Simulation summary

crystal; symmetry; system; method; remark; result; expt.
anatase-type ZrO2(110); -; film thickness 4.2 Å; PBE; -; E_vac − E_CBM 2.51 eV; ZrO2 (phase not stated): electron affinity = 2.07 eV
AlGaAs2; Cm; (010) surface, 9.9 Å film; HSE06@PBE; -; E_vac − E_CBM 3.65 eV; -
Tl3AsSe3; R3m; neutral Tl interstitial, 28-atom cell, from the pure elements; r2SCAN+rVV10; -; energy of formation 0.90 eV; -
Pd3Cu; I4/mmm; -; PBEsol; -; "unit-cell parameter a 3.795 Å; c-axis lattice parameter 7.721 Å; density ρ 11.43 g cm⁻³; mean NN distance 2.683 Å; shortest nearest-neighbor distance 2.683 Å"; -
Li5CuO2S; P4/mmm; neutral Li-on-Cu antisite, 36-atom cell, from the pure elements; PET-OMat-S+D3(BJ) (machine-learned potential); -; energy of formation -1.80 eV; -
Ga2 Li3(0001); R-3m; film thickness 9.2 Å; r²SCAN; -; γ_surf 2.02 J/m²; -
Co1 Cu1; P-6m2; -; MEAM (force field); -; bulk modulus 197 GPa; -
C1 Ge2 Si4 Sn1; Cm; -; MACE-MPA-0 (machine-learned potential); -; bulk modulus 75 GPa; -
ordered InAs0.25P0.75; Amm2; -; r²SCAN; -; mean atomic volume 26.4 Å^3/atom; -
Bi3 Sb1 Te6; Pm; free-standing 2D crystal, 2-layer stack; LDA; -; E_vac − E_CBM 4.71 eV; -
L10 AuCu; P4/mmm; Ag substituting for Cu, 25% Ag; revPBE; -; density of states within about 0.4 eV of the Fermi energy 0.270 states/eV per atom; -
K(111); Im-3m; film thickness 16.6 Å; r²SCAN; doubtful: it includes the strain energy of another functional's geometry; γ_surf 0.16 J/m²; K (Im-3m): mean surface energy = 0.12 J/m²
Ba2H3NO6; P-62m; -; PBEsol; -; "density ρ 4.165 g cm⁻³; mean NN distance 1.371 Å; unit-cell parameter a 6.891 Å; c-axis lattice parameter 3.758 Å; average bond length from Ba to its 15 closest atoms 2.911 Å"; a = 6.907, c = 3.803 Å (single crystal, single-crystal X-ray diffraction)
Pd1 Sn1 Th1; F-43m; La dopant on a Th site (La_Th), 1 of 8 replaced; LDA; doubtful: it includes the strain energy of another functional's geometry; substitution energy 0.17 eV; -
Ca2TiSnO6; R3; -; PBEsol; -; total (electronic + ionic) dielectric constant 15.2; -
C1 N4 Ti5; I4/m; -; MACE-MPA-0 (machine-learned potential); -; bulk modulus 273 GPa; -
NbSi4C5; Cm; B substituting for C (next to 4 Si), 1 in 25; r²SCAN; -; density of states within about 0.4 eV of the Fermi energy 0.187 states/eV per atom; -
Ta2NbCN2; Amm2; -; PBE; -; mean atomic volume 11.8 Å^3/atom; -
ordered Hf0.5Ti0.5O2; C2/m; -; HSE03; -; theoretical band gap 4.08 eV; Hf0.5Ti0.5O2 (orthorhombic, Pbcn): optical gap = 3.42 eV (film, annealed, indirect allowed transition, XPS Hf:Ti 0.38:0.62, optical absorption)
Ge2 S3 Sb2 Se2; Cm; -; r2SCAN+rVV10; doubtful: it includes the strain energy of another functional's geometry; ΔHf -0.22 eV per atom; -
C1 Nb2; P-3m1; N dopant on a C site (N_C), 25% N-doped; PBE; -; density of states within about 0.4 eV of the Fermi energy 0.457 states/eV per atom; -
Hf1 O2(100); P42/nmc; film thickness 3.6 Å; RPBE; -; ionization energy 6.00 eV; -
K8 O8 Pb1 Ti1; P1; -; MACE-MPA-0 (machine-learned potential); -; "VRH shear modulus G 14.13 GPa; VRH-averaged elastic modulus E 37.23 GPa; Γ-point frequency of the computational cell's topmost phonon branch 665.3 cm-1; ΔE_mix vs. P-1 K4PbO4 and P-1 K4TiO4 3.065 meV per atom; ν (Hill average) 0.317; isotropic aggregate VP 4.130 km/s"; -
Co1 Te2; P-3m1; -; vdW-DF-C09; -; "density of states within about 0.2 eV of the Fermi energy 0.565 states/eV per atom; average Fermi velocity 5.149 10⁵ m/s"; -